formula & space group & system & theory & remark & result & measured \\
\hline
monoclinic Mg$_2$ZnS$_3$ & Cc, No. 9 & - & r²SCAN+rVV10 & - & net magnetization 0.0 Bohr magnetons per atom & - \\
tetragonal Ag$_2$GaAlS$_4$ & I-4, No. 82 & - & DFT-r2SCAN & - & heat of formation -0.8 eV/atom & - \\
rhombohedral CaMgS$_2$ & R-3m, No. 166 & - & strained cells' stresses (r²SCAN) & - & P-wave modulus M as provided to AMSET 130 GPa & - \\
orthorhombic Gd$_5$Y$_3$O$_{12}$ & I2$_1$2$_1$2$_1$, No. 24 & - & Boltzmann equation in r²SCAN & without scattering by spins & κ$_L$,max/κ$_L$,min at 300 K (r2SCAN, BTE) 1.04; smallest eigenvalue of the κ$_L$ tensor at 300 K (r2SCAN-BTE) 9.53 W/(m K); directionally averaged lattice thermal conductivity κ$_L$ at 300 K from the r2SCAN phonon BTE 9.76 W/(m K); direction-averaged κ$_L$ (r2SCAN, 300 K, 20 nm grains) 2.45 W/(m K) & - \\
orthorhombic K$_3$Hg$_{11}$ & Immm, No. 71 & - & DFT-r2SCAN & - & atomic volume 29 Å^3/atom & volume = 27.21 Å³/atom (diffraction) \\
tetragonal Sr$_2$MgWO$_6$ & - & - & DFT-r2SCAN & - & atomic volume 12 Å^3/atom & - \\
LiCr2Mo3O12 & P-1 & element: Mo & PBEsol+U+V (U and V by linear response) & - & PBEsol+U+V max. site moment 2.52 μB & - \\
foordite SnNb$_2$O$_6$ & - & gap: HSE06, wavelength: 589, thickness: 500 & r²SCAN with independent particles and HSE06's gap, at long wavelengths & - & independent-particle refractive index in the long-wavelength limit 2.43; Δn(ω→0) in the IPA 0.217 & - \\
rhombohedral HfZrS$_2$ & R-3m, No. 166 & - & r²SCAN+rVV10 & - & signed spin polarisation of the current (majority +, minority −) 0.00 %; rms Fermi velocity 8.95 10⁵ m/s; lowest intraband plasma frequency over all polarization directions 8.42 eV; resistivity–MFP product 6.4 10⁻¹⁶ Ω m²; (ρλ)_min (best transport axis) 6.3 10⁻¹⁶ Ω m²; ρλ figure of merit along the least favorable axis 6.6 10⁻¹⁶ Ω m² & - \\
monoclinic Na$_2$TeO$_3$ & P2$_1$/c, No. 14 & gap: HSE06, wavelength: 589, thickness: 500 & r²SCAN with independent particles and HSE06's gap, at 589 nm & - & sub-direct-gap refractive index n(589 nm) 1.91; birefringence at 589 nm (if below the direct band gap) 0.151 & - \\
triclinic Na$_4$FeO$_4$ & P-1, No. 2 & - & r²SCAN+U & - & crystal density 2.96 g cm⁻³; energy above the convex hull of competing phases -12 meV per atom & - \\
tetragonal Sc$_2$S & P4/nmm, No. 129 & - & G₀W₀@r²SCAN & - & hot-electron lifetime at 2 eV (G0W0) 2.88 fs; electron IMFP at 2 eV (G0W0) 0.7 nm; electron IMFP at 5 eV (G0W0) 0.3 nm; G0W0 quasiparticle lifetime of holes 2 eV below the Fermi level 1.3 fs; G0W0 hole inelastic mean free path at 2 eV 0.6 nm & - \\
monoclinic SrGa$_2$O$_4$ & P2$_1$/c, No. 14 & gap: HSE06, wavelength: 589, thickness: 500 & r²SCAN with independent particles and HSE06's gap, at long wavelengths & - & independent-particle refractive index in the long-wavelength limit 1.735; Δn(ω→0) in the IPA 0.030 & - \\
cubic Ba$_3$Nb$_4$O$_{12}$ & Im-3m, No. 229 & - & DFT-HSE06 & without scattering by electrons; metallic, and in good metals electrons carry most of the heat; the lattice part leaves out scattering by electrons, so may be too high & electronic part of the thermal conductivity (WF law, r2SCAN, 300 K) 39.00 W/(m K); phonon thermal conductivity along a at 300 K from the BTE with HSE06 force constants 8.93 W/(m K); lattice thermal conductivity along the b axis at 300 K from the Boltzmann transport equation with HSE06 8.93 W/(m K); c-axis lattice thermal conductivity at 300 K from the Boltzmann transport equation with HSE06 8.93 W/(m K); HSE06-BTE average κ$_{lat}$ at 300 K with no isotope scattering 8.96 W/(m K); lattice thermal conductivity along the most conductive direction at 300 K from the Boltzmann transport equation with HSE06 8.93 W/(m K) & - \\
tetragonal Fe$_5$Al$_4$Si & P4/mmm, No. 123 & - & DFT-r2SCAN & - & K$_0$ 159 GPa & - \\
hexagonal BaAl$_2$O$_4$ & P6$_3$, No. 173 & - & DFT-r2SCAN & - & K$_0$ 92 GPa & - \\
orthorhombic Bi$_2$TiO$_5$ & Cmc2$_1$, No. 36 & (310) surface plane & DFT-r2SCAN & - & IP 7.0 eV & - \\
monoclinic Cu(BrO$_3$)$_2$ & P2$_1$, No. 4 & - & r²SCAN+U & the magnetic order is undecided & net magnetization 0.1 Bohr magnetons per atom & - \\
monoclinic Ti$_2$VO$_5$ & C2/c, No. 15 & gap: HSE06, wavelength: 193, period: 100, width: 30, height: 300 & Meep, on r²SCAN+U with the gap of HSE06 & - & WGP transmittance at 193 nm 8 % & - \\
NaYSe2 & R-3m & - & DFT-HSE06 & - & theoretical smallest direct band-gap energy E$_g$,dir 3.75 eV & - \\
LaCr2Si2C & P4/mmm & - & DFT-r2SCAN & - & ratio of the second-largest to the largest principal plasma energy 1; solar absorptivity of a planar surface 48 %; T$_{vis}$ (daylight, 200 nm thick film) 0.00 %; plasmonic figure of merit −ε′/ε″ at 555 nm 0.00; spectral reflectance at 555 nm 48 %; reflectance contrast between polarisations at 555 nm 2 points & - \\
KCuS & Pnma & (301) surface & DFT-r2SCAN & perhaps lowered by a distortion & surface energy γ 0.3 J m⁻² & - \\
orthorhombic GeSe$_2$ & Fdd2, No. 43 & gap: HSE06, wavelength: 589, thickness: 500 & DFT-r2SCAN & - & theoretical Kane parameter E$_p$ for the transition across the lowest direct bandgap 0.10 eV & - \\
Sr3Lu4O9 & R32 & - & DFT-r2SCAN & - & K$_0$ 126 GPa & - \\
rhombohedral HfZrN$_2$ & R-3m, No. 166 & - & DFT-r2SCAN & - & shear modulus μ 161 GPa; Young's modulus (Y) 404 GPa & - \\
monoclinic Pd$_7$Se$_2$ & P2$_1$/c, No. 14 & - & DFT-r2SCAN & - & spectral width of the hyperbolic region 0.00 eV; C*$_{ab}$ 3; CIELAB lightness 76; CIELAB a* 1; b* 3; minimum plasma energy over polarizations 2.24 eV & - \\
rhombohedral NaScS$_2$ & R-3m, No. 166 & - & DFT-r2SCAN & - & shear modulus μ 39 GPa; Young's modulus (Y) 95 GPa & - \\
hexagonal Sr$_3$AsP$_2$ & P-62m, No. 189 & temperature: 600, bands: hse06, carriers: holes, doping: 19 & perturbation theory (r²SCAN) & - & electronic contribution to the dielectric constant as entered in AMSET 6.8 & - \\
orthorhombic Ti$_4$Ni$_2$P$_3$ & Amm2, No. 38 & - & DFT-r2SCAN & - & heat of formation -1.1 eV/atom & - \\
Rh$_2$O$_3$(II) & - & - & DD-r²SCANH with spin-orbit coupling & - & theoretical energy band gap 1.7 eV & Rh2O3 (I, R-3c): band gap = 1.4 eV \\
orthorhombic CoOs & Pmma, No. 51 & - & r²SCAN+DMFT at 600 K with a fixed double counting & with mostly assumed scattering & κ$_{el}$ (DMFT, PM phase, T = 600 K) 61.3 W/(m K) & - \\
tetragonal ScTi$_4$N$_5$ & I4/m, No. 87 & (310) surface plane & DFT-r2SCAN & - & E$_{vac}$ − E$_F$ 2.5 eV & - \\